Computed values

Q: What does HSE06 give for HfCoNiSi₂ [I-4m2]?
A: The average volume per atom is 13.5 Å³/atom.

Task: estimate the PET-OMat-S (machine-learned potential) result for Si₂CGe [Pmn2₁] ([010] axis strained uniaxially by +1.2%).
Answer: average volume per atom 15.1 Å³/atom

Task: estimate the HISS result for Fe₆BSiGe [P-6].
Answer: average volume per atom 11.4 Å³/atom

Task: estimate the HSE06 result for CuMgPtSb [F-43m].
Answer: average volume per atom 16.9 Å³/atom

Q: What does LDA give for LaAs₂O₄Br [P4/mmm]?
A: The average volume per atom is 14.8 Å³/atom.

Q: What does rSCAN give for FeV [Pm-3m] (-2% biaxial strain in the (001) plane) (remark: doubtful)?
A: The average volume per atom is 12.2 Å³/atom.
Experimentally, unstrained FeV (Pm-3m) has a volume of 12.32 Å³/atom (diffraction).

Task: estimate the Stillinger-Weber (force field) result for Hg₃ZnS₂Te₂ [Pmm2] (under biaxial strain of -2.4% in the (001) plane).
Answer: average volume per atom 27.2 Å³/atom

Q: What does HSE06+D3(BJ) give for HfPt₄Se₉Te [P3m1] (under biaxial strain of +2.4% in the (0001) plane)?
A: The average volume per atom is 20.8 Å³/atom.